Computed values

* GdAgGe (P-62m): B3LYP Debye characteristic temperature 275 K
* hcp Ru (P6₃/mmc, #194): HSE06+D3 Debye characteristic temperature 623 K [observed: Debye temperature 600 K (hexagonal, approximate)]
* Ir3Ge7-type Mo₃Sb₇: HSE06+D3 Debye characteristic temperature 322 K [observed: Debye temperature 283 K (polycrystal, calorimetric, relaxation calorimetry)]
* rock-salt EuTe (Fm3̄m, #225): HSE06+D3 Debye characteristic temperature 200 K [observed: Debye temperature 140 K (calorimetric, specific heat)]
* tetragonal As2 Ba1 Mn2 (I4/mmm, #139): HSE06 hybrid DFT Debye characteristic temperature 256 K [observed: Debye temperature 246 K (tetragonal ThCr2Si2-type, calorimetric, low-temperature heat capacity)]
* skutterudite LaOs₄Sb₁₂: HSE06 hybrid DFT Debye characteristic temperature 299 K [observed: Debye temperature 270 K (single crystal, calorimetric, relaxation calorimetry)]
* stage-1 RbC₈: r²SCAN0 Debye characteristic temperature 764 K [observed: Debye temperature 361.9 K (calorimetric, low-temperature calorimetry)]
* yttrium iron garnet (Y₃Fe₅O₁₂): HSE06 hybrid DFT Debye characteristic temperature 569 K [observed: Debye temperature 562.4 K (garnet)]
* B1 LiCl: r²SCAN0 Debye characteristic temperature 440 K [observed: Debye temperature 429 K (from elastic constants, ultrasonic elastic constants at low temperature)]
* AlB2-type MgB2 (P6/mmm): B3LYP Debye characteristic temperature 1038 K [observed: Debye temperature 920 K (calorimetric, effective value from 300 K specific heat)]
* chalcopyrite CdSnP₂ (I4̄2d, #122): B3LYP Debye characteristic temperature 294 K [observed: Debye temperature 264 K (chalcopyrite)]
* cubic I1 Na1 (Fm3̄m, #225): r²SCAN0 Debye characteristic temperature 169 K [observed: Debye temperature 164 K (rocksalt, calorimetric, low-temperature limit)]
* BaMn2Sb2 (I4/mmm): B3LYP Debye characteristic temperature 179 K [observed: Debye temperature 202 K (tetragonal ThCr2Si2-type, calorimetric, heat capacity)]
* spinel CdCr₂Se₄: r²SCAN0 Debye characteristic temperature 278 K [observed: Debye temperature 360 K (spinel, 90 K)]
* rock-salt YS: r²SCAN0 Debye characteristic temperature 367 K [observed: Debye temperature 370 K (from elastic constants, calculated from measured sound velocities, sound velocity)]
* tetragonal Cu1 Fe1 S2 (I4̄2d, #122): r²SCAN0 Debye characteristic temperature 325 K [observed: Debye temperature 319 K (tetragonal chalcopyrite, ceramic, 300 K, from elastic constants, derived from ultrasonic sound velocities)]
* tetragonal TlInTe₂: HSEsol Debye characteristic temperature 152 K [observed: Debye temperature 148 K (TlSe type)]
* fluorite-type CoSi₂: r²SCANh Debye characteristic temperature 570 K [observed: Debye temperature 510 K]
* SrAuSi3 (I4mm): r²SCANh Debye characteristic temperature 340 K [observed: Debye temperature 410 K (polycrystal, calorimetric, low-temperature specific heat)]
* chalcopyrite CuInSe₂ (I4̄2d, #122): r²SCAN0 Debye characteristic temperature 238 K [observed: Debye temperature 218 K (chalcopyrite)]
* YAB (YAl₃(BO₃)₄): PBE0 Debye characteristic temperature 790 K [observed: Debye temperature 820 K (calorimetric, approximate value, from 1.5-25 K data, specific heat)]
* orthorhombic Te3 Y1 (Cmcm, #63): HSEsol Debye characteristic temperature 206 K [observed: Debye temperature 183.8 K (single crystal, calorimetric, relaxation calorimetry)]
* rutile-type NiF₂: HSE06+D3 (remark: D3 may have made this false) Debye characteristic temperature 457 K [observed: Debye temperature 459 K (single crystal, from elastic constants)]
* Nb3Ir (Pm-3n): HSE06+D3 Debye characteristic temperature 437 K [observed: Debye temperature 409 K (polycrystal, calorimetric, low-temperature specific heat)]